Calculated properties

Within DFT (PBEsol), Cd2HgZnS4 (Pmm2, No. 25) is found to have a mean atomic volume of 23.3 Å³ per atom.
Mg2NiCu3 (R-3m, No. 166) was studied in DFT (PBEsol), where its mean atomic volume equals 13.6 Å³ per atom.
Within DFT (PBEsol), Cu2HgSiSTe2Se (Cm) is found to have a mean atomic volume of 23.8 Å³ per atom.
ordered Ta0.5Nb0.5 (Cmmm, No. 65) was studied in MS-B86bl, where its mean atomic volume equals 17.8 Å³ per atom.
Within HSE06 hybrid DFT, BeCdGe2Bi4 (I-4, No. 82) is found to have a mean atomic volume of 31.2 Å³ per atom.
Nb3CuAu2Zn6 (Cmmm, No. 65) (uniaxial [010] strain of -3.6%) was studied in HSE06 hybrid DFT, where its mean atomic volume equals 15.4 Å³ per atom.
Within DFT (PBEsol), Cs2PdBr3Cl (Amm2, No. 38) is found to have a mean atomic volume of 39.4 Å³ per atom.
Ga3AlNSb3 (Pm, No. 6) was studied in PET-MAD-S 1.6 (machine-learned potential), where its mean atomic volume equals 23.3 Å³ per atom.
Within HSE06 hybrid DFT, TiV2SiC4 (Pmm2, No. 25) is found to have a mean atomic volume of 11.3 Å³ per atom.
ordered Si0.5Ge0.5Cl2 (Pmn21, No. 31) was studied in HSE06+D3, where its mean atomic volume equals 30.4 Å³ per atom.
Y4Au3Li (P4/mmm, No. 123) (biaxial ε_∥ = -1.2%, (001) plane) was studied in vdW-DF-C09, where its mean atomic volume equals 22.1 Å³ per atom.
SrClI (C2/m, No. 12) was studied in rVV10, where its mean atomic volume equals 36.4 Å³ per atom.
Within r2SCAN meta-GGA, Ag2Sc4BiAsSe4 (C222, No. 21) is found to have a mean atomic volume of 29.1 Å³ per atom.
Within r2SCAN meta-GGA, LaFe2C2 (I4/mmm, No. 139) (biaxial ε_∥ = +4.5%, (001) plane) is found to have a mean atomic volume of 12.9 Å³ per atom.
Within DFT (PBEsol), Ga5AlP2As4 (R3, No. 146) (uniaxial [1-100] strain of +1.2%) is found to have a mean atomic volume of 21.9 Å³ per atom.
Sr2FeO2F2 (I4/mmm, No. 139) was studied in PET-OMat-S (machine-learned potential), where its mean atomic volume equals 15.4 Å³ per atom.
Sr2BaPbS4 (P2/m) was studied in DFT (PBEsol), where its mean atomic volume equals 27.7 Å³ per atom.
Y2S2Te (Immm, No. 71) was studied in DFT (PBEsol), where its mean atomic volume equals 29.2 Å³ per atom.
Within HISS, AlTe (aluminium monotelluride) (C2/m, No. 12) is found to have a mean atomic volume of 24.5 Å³ per atom.
Within EAM (force field), Fe2Co (Fd-3m, No. 227) is found to have a mean atomic volume of 12.3 Å³ per atom.
Within HSE06+D3(BJ), Bi2S2Se (C2/m) is found to have a mean atomic volume of 25.6 Å³ per atom.
CdZn3S2Se2 (R3m) was studied in DFT-LDA, where its mean atomic volume equals 21.5 Å³ per atom.
CaLi2 (Fd-3m) was studied in HSE06 hybrid DFT, where its mean atomic volume equals 28.6 Å³ per atom. In the lab, it shows a volume of 28.94 Å³/atom (diffraction).
SiO2 (silicon dioxide) (C2, No. 5) (uniaxial [100] strain of -1.5%) was studied in Tersoff (force field), where its mean atomic volume equals 18.7 Å³ per atom. Experimentally, unstrained SiO2 (P3221) has a volume of 12.58 Å³/atom (298 K, diffraction).
Within HSE06 hybrid DFT, ordered TaW0.5Mo0.5 (Fm-3m, No. 225) is found to have a mean atomic volume of 16.6 Å³ per atom.
Ti2Nb (Cmcm, No. 63) was studied in r2SCAN meta-GGA, where its mean atomic volume equals 17.6 Å³ per atom.
brownmillerite Sr2In2O5 (uniaxial [001] strain of -1%) was studied in PET-OMAD-S (machine-learned potential), where its mean atomic volume equals 15.4 Å³ per atom. In experiments on unstrained Sr2In2O5 (Ima2), the volume is 15.46 Å³/atom (diffraction).
Ga3AlN3Sb (P3m1, No. 156) was studied in DFT-LDA, where its mean atomic volume equals 14.7 Å³ per atom.
Within r2SCAN meta-GGA, ZrTi2O (Cmmm, No. 65) is found to have a mean atomic volume of 14.8 Å³ per atom.
Within DFT-LDA, Mg2AlNO2 (Cmc21, No. 36) is found to have a mean atomic volume of 11.3 Å³ per atom.
Within r2SCAN meta-GGA, Bi2Se3 (bismuth triselenide) (P21/m, No. 11) is found to have a mean atomic volume of 31.9 Å³ per atom. Experimentally, Bi2Se3 (R-3m) has a volume of 28.38 Å³/atom (diffraction).
Within DFT (PBEsol), Ti2NbIn (P4/mmm, No. 123) is found to have a mean atomic volume of 17.7 Å³ per atom.